Computed values

With PBEsol, we obtain for Ta3Al2C3Si2 (R3m) (+0.75% biaxial strain in the (10-10) plane) a V/N of 13 Å^3/atom.
Calculations on SrTiO3 (P63/mmc) (+1% uniaxial strain along [1-100]) with PBEsol yield an electron effective mass m* of 0.66 mₑ. In experiments on SrTiO3 (Pm-3m), the electron mass is 1.5 mₑ (a cyclotron mass, at a low temperature, by quantum oscillations, on electron-doped single crystals).
Calculations on monoclinic Nb₂TaP₃ (No. 10) with AM05 yield a DOS near EF (about ±0.4 eV) of 0.656 states/eV per atom.
With BLYP, we obtain for orthorhombic VTiO₄ (No. 65) a V/N of 11 Å^3/atom.
With r2SCAN, we obtain for famatinite Cu₃SbS₄ (No. 121) (+1.5% (001) biaxial strain, out-of-plane dimension fixed) (remark: doubtful) a DOS near EF (about ±0.2 eV) of 0.164 states/eV per atom.
Calculations on hexagonal MoWSe₂Te₂ (No. 187) (biaxial ε∥ = +1.2%, (0001) plane) with PBE+D3(BJ) yield a V/N of 22 Å^3/atom.
With PBE, we obtain for tetragonal SnPbBa₂O₆ (No. 123) (ε_[100] = -1.5%, uniaxial) (remark: doubtful) a DOS near EF (about ±0.2 eV) of 0.049 states/eV per atom.
With PBEsol, we obtain for orthorhombic ordered Ta₁.₅Nb₁.₅Ga (No. 25) (in the Ta₃Nb₃Pb₂ lattice) a DOS near EF (about ±0.2 eV) of 1.555 states/eV per atom.
Calculations on tetragonal bismuth chloride oxide (No. 129) (ε_[001] = -1%, uniaxial) with HSE06@PBE yield a calculated direct band gap of 4.037 eV. When unstrained BiOCl (P4/nmm) is measured, the smallest direct gap is 3.5 eV (298 K, optical absorption).
Calculations on monoclinic Bi₂Au₃Ag₃ (No. 6) (external pressure of 1.5 GPa) with PBE yield a DOS near EF (about ±0.2 eV) of 0.373 states/eV per atom.
With rev-vdW-DF2, we obtain for 2H-silicon carbide (ε_[112̄0] = -2.25%, uniaxial) an electron effective mass m* of 0.35 mₑ. In experiments on unstrained SiC (alpha, wurtzite, P63mc), the electron mass is 0.6 m_e (300 K).
With PBE, we obtain for hexagonal Ti₂NBr (No. 187) a V/N of 14 Å^3/atom.